Calculated properties

Q: What does DFT-PBEsol give for SmPmN2 (space group R-3m) (compare: mixture) (remark: 4f levels left out)?
A: The GGA-PBEsol atomic volume is 15.96 Å³/atom and the formation energy calculated with the PBEsol functional is -1.555 eV per atom.

Q: What does DFT-PBEsol give for Ti2RhIrBi2 (space group P-4m2) (compare: mixture)?
A: The GGA-PBEsol atomic volume is 20.00 Å³/atom and the formation energy calculated with the PBEsol functional is -0.485 eV per atom.

Q: What does DFT-PBEsol give for CoWP (space group Pnma) (compare: mixture)?
A: The GGA-PBEsol atomic volume is 11.85 Å³/atom and the formation energy calculated with the PBEsol functional is -0.559 eV per atom.

Task: estimate the DFT-PBEsol result for Sm2Sr5O8 (space group P-3m1) (compare: mixture) (remark: 4f levels left out).
Answer: GGA-PBEsol atomic volume 17.20 Å³/atom and formation energy calculated with the PBEsol functional -2.953 eV per atom

Task: estimate the DFT-PBEsol result for Mn3Cs2Te4 (space group Ibam) (compare: mixture).
Answer: GGA-PBEsol atomic volume 32.26 Å³/atom, formation energy calculated with the PBEsol functional -0.484 eV per atom and highest PBEsol on-site magnetic moment 3.91 μB
In the lab, it shows a volume of 35.18 Å³/atom (108 K, diffraction).

Task: estimate the DFT-PBEsol result for Pd2Si (space group P-62m) (compare: elements).
Answer: GGA-PBEsol atomic volume 13.88 Å³/atom and formation energy calculated with the PBEsol functional -0.764 eV per atom
In experiments on it, the volume is 13.94 Å³/atom (diffraction) and the formation enthalpy is -240 kJ/mol (298 K).

Task: estimate the DFT-PBEsol result for cubic rubidium hexaiodostannate(IV) (compare: elements).
Answer: GGA-PBEsol atomic volume 41.85 Å³/atom and formation energy calculated with the PBEsol functional -0.853 eV per atom
In the lab, Rb2SnI6 (Fm-3m) shows a volume of 43.36 Å³/atom (diffraction).

Task: estimate the DFT-PBEsol result for Ni3SiSe (space group P2_1/m) (compare: mixture).
Answer: GGA-PBEsol atomic volume 13.18 Å³/atom, formation energy calculated with the PBEsol functional -0.462 eV per atom and highest PBEsol on-site magnetic moment 0.00 μB

Q: What does DFT-PBEsol give for β-Cu2P2O7 (space group C2/m) (compare: mixture)?
A: The GGA-PBEsol atomic volume is 11.14 Å³/atom, the formation energy calculated with the PBEsol functional is -1.632 eV per atom and the highest PBEsol on-site magnetic moment is 0.59 μB.
As measured, it has a volume of 10.91 Å³/atom (diffraction).

Task: estimate the DFT-PBEsol result for CuZrSiP (space group P4/nmm) (compare: mixture).
Answer: GGA-PBEsol atomic volume 14.81 Å³/atom and formation energy calculated with the PBEsol functional -0.820 eV per atom

Task: estimate the DFT-PBEsol result for CuCsF3 (space group Pbcn) (compare: structure).
Answer: GGA-PBEsol atomic volume 18.24 Å³/atom, formation energy calculated with the PBEsol functional -2.040 eV per atom and highest PBEsol on-site magnetic moment 0.68 μB

Task: estimate the DFT-PBEsol result for 1T-MnO2 (space group P-3m1) (compare: structure).
Answer: GGA-PBEsol atomic volume 12.01 Å³/atom, formation energy calculated with the PBEsol functional -1.654 eV per atom and highest PBEsol on-site magnetic moment 2.47 μB
When MnO2 (Braunstein) is measured, the formation enthalpy is -520 kJ/mol (298 K). When MnO2 (P42/mnm) is measured, the volume is 9.25 Å³/atom (diffraction).

Task: estimate the DFT-PBEsol result for Be2CaN2 (space group P-3m1) (compare: structure).
Answer: GGA-PBEsol atomic volume 8.99 Å³/atom and formation energy calculated with the PBEsol functional -1.130 eV per atom
Experiment gives Be2CaN2 (I4/mcm) a volume of 10.64 Å³/atom (diffraction).

Q: What does DFT-PBEsol give for B2 MgLa (compare: elements)?
A: The GGA-PBEsol atomic volume is 29.88 Å³/atom and the formation energy calculated with the PBEsol functional is -0.092 eV per atom.
In experiments on MgLa (Pm-3m), the volume is 31.29 Å³/atom (diffraction) and the formation enthalpy is -4.3 kcal/mol (298 K).

Q: What does DFT-PBEsol give for BaSrTh2O6 (space group P21/m) (compare: mixture)?
A: The GGA-PBEsol atomic volume is 17.24 Å³/atom and the formation energy calculated with the PBEsol functional is -3.404 eV per atom.

Task: estimate the DFT-PBEsol result for IrSbTe (space group P2_13) (compare: elements).
Answer: GGA-PBEsol atomic volume 21.87 Å³/atom and formation energy calculated with the PBEsol functional -0.422 eV per atom